Calculated properties

Compound	Space group	Case	measured	Method	Remark	top zone-centre optical mode [cm⁻¹]
V2Fe	P-3m1	-	-	PET-OMat-S (machine-learned potential)	without LO-TO splitting	303
inverse Heusler Fe2CoSi	F-43m	-	-	BEEF-vdW	without LO-TO splitting	328
PdNiGe	P4/nmm	+1.5% biaxial strain in the (110) plane	-	DFT-r2SCAN	without LO-TO splitting	294
L12 MnNi3	-	uniaxial strain ε = -2% along [001]	-	MEAM (force field)	without LO-TO splitting	328
Hg3S5Se3Zn5	P3m1	+2.4% biaxial strain parallel to (0001), zero out-of-plane strain	-	DFT-PBEsol	without LO-TO splitting	310
IrNiW2	Pmm2	uniaxial strain ε = -3% along [100]	-	PET-OMat-S (machine-learned potential)	without LO-TO splitting	224
AuFRaSe	P4/nmm	-1.5% biaxial strain parallel to (110), zero out-of-plane strain	-	DFT-HSE06	without LO-TO splitting	253
BaCrO6SrTa	F-43m	under an applied pressure of 6 GPa	-	DFT-HSE06	not the ground state; without LO-TO splitting	884
WMo4	R-3m	-	-	DFT-r2SCAN	without LO-TO splitting	247
Hf2Mo3Pt	R-3m	-	-	DFT-PBEsol	without LO-TO splitting	304
S7SeSn3Zr	P3m1	-	-	rVV10	without LO-TO splitting	328
alpha-GeSe	Pnma	+0.5% uniaxial strain along [010]	unstrained GeSe (gamma, hexagonal layered, P63mc): highest zone-centre phonon 269 cm⁻¹ (Raman spectroscopy)	DFT (LDA)	without LO-TO splitting	217